* LiH<sub>4</sub>Cl<sub>5</sub> (space group I-4): DFT-r2SCAN atomic volume 19.4 A^3/atom
* NaCuTiS3 (space group Cmcm): DFT-HSE06 calculated E<sub>gap</sub> 0.53 eV
* Ti<sub>2</sub>CdC (space group P6<sub>3</sub>/mmc): phonons alone in r2SCAN, at 300 K electron mean free path λ at 300 K (r2SCAN) 9.4 nm
* LuZrCN (space group R3m): DFT-r2SCAN enthalpy of formation -1.44 eV per atom
* AgAlSiTe<sub>4</sub> (space group I-4): DFT-r2SCAN enthalpy of formation -0.29 eV per atom
* InAlSiS<sub>4</sub> (space group Fdd2): DFT-HSE06 calculated E<sub>gap</sub> 2.72 eV
* KScTe2 (space group R-3m): DFT-HSE06 magnetic moment per atom 0.00 μ_B/atom
* RuGaAl (space group P4/nmm): DFT-r2SCAN magnetic moment per atom 0.00 μ_B/atom
* tetragonal TlInTe2 (space group I4/mcm): r2SCAN, of the electrons alone n<sub>max</sub> − n<sub>min</sub> 0.190, refractive index 3.350
* As<sub>2</sub>S<sub>3</sub> (space group Pna2<sub>1</sub>): r2SCAN+rVV10 atomic volume 25.0 A^3/atom; vs observed: As2S3 (P21/c): volume 23.14 Å³/atom (diffraction)
* NaAl<sub>5</sub>Ge (space group P4/nmm): DFT-PBEsol enthalpy of formation -0.05 eV per atom
* RaPdCd (space group P-62m): PBEsol with the coupling to phonons electronic heat capacity coefficient γ<sub>el</sub> 3.75 mJ/(mol K²)
* Bi<sub>3</sub>TeBr<sub>7</sub> (space group P3): HSE06+D3 atomic volume 34.0 A^3/atom
* Mg2P2Se6 (space group R-3): the Bethe-Salpeter equation (on r2SCAN's bands) E<sub>b</sub>^BSE (lowest singlet exciton) 0.370 eV, energy spacing from the lowest singlet exciton (S<sub>1</sub>) to the first nondark one 265 meV, E(S<sub>1</sub>) − E(T<sub>1</sub>) 180.6 meV
* CaNi2Si2 (space group I4/mmm): DFT-PBEsol atomic volume 14.9 A^3/atom
* ThAu<sub>2</sub>Si<sub>2</sub> (space group I4/mmm): DFT-PBEsol ω<sub>log</sub> 9.6 meV, London penetration depth λ<sub>L</sub> in the clean limit 56 nm, intrinsic coherence length ξ<sub>0</sub> 2350 nm, λ<sub>ep</sub>⟨(ħω)²⟩ 123 meV²
* rutile GeO2 (space group P42/mnm): DFT-r2SCAN electron density-of-states effective mass 0.268 m_0, electron effective mass in the lightest direction 0.234 m_0, maximum directional electron effective mass 0.295 m_0, minimum same-k energy spacing from the lowest conduction band to the next near the conduction band minimum 4.18 eV, DOS effective mass m<sub>d</sub>* for holes 1.367 m_0, hole effective mass in the lightest direction 1.227 m_0
* NaAgBi<sub>2</sub>S<sub>4</sub> (space group C2): DFT-r2SCAN theoretical density 5.97 g/cm³, energy above the lowest-energy combination of other phases 5 meV per atom, atomization energy per atom 3.12 eV per atom
* Li<sub>4</sub>Ca<sub>3</sub>Si<sub>4</sub> (space group Immm): r2SCAN+rVV10 magnetic moment per atom 0.00 μ_B/atom
* Na3MgPd2Cd4 (space group P4/mbm): DFT-r2SCAN atomic volume 21.9 A^3/atom
* CoH2 (space group Fm-3m): DFT-r2SCAN atomic volume 5.6 A^3/atom
* Y<sub>2</sub>PSe (space group R-3m): phonons alone in r2SCAN, at 300 K electron mean free path λ at 300 K (r2SCAN) 10.1 nm
* Sr2NbN3 (space group Cmc21): an independent-particle absorption spectrum (r2SCAN, shifted to HSE06's gap) birefringence Δn at 589 nm 0.098, refractive index at 589 nm 2.39, calculated absorption onset relative to the band gap 0.26 eV
* ScMg2 (space group I4/mmm): DFT-PBEsol ω<sub>log</sub> 18.3 meV, λ<sub>ep</sub>⟨(ħω)²⟩ 123 meV²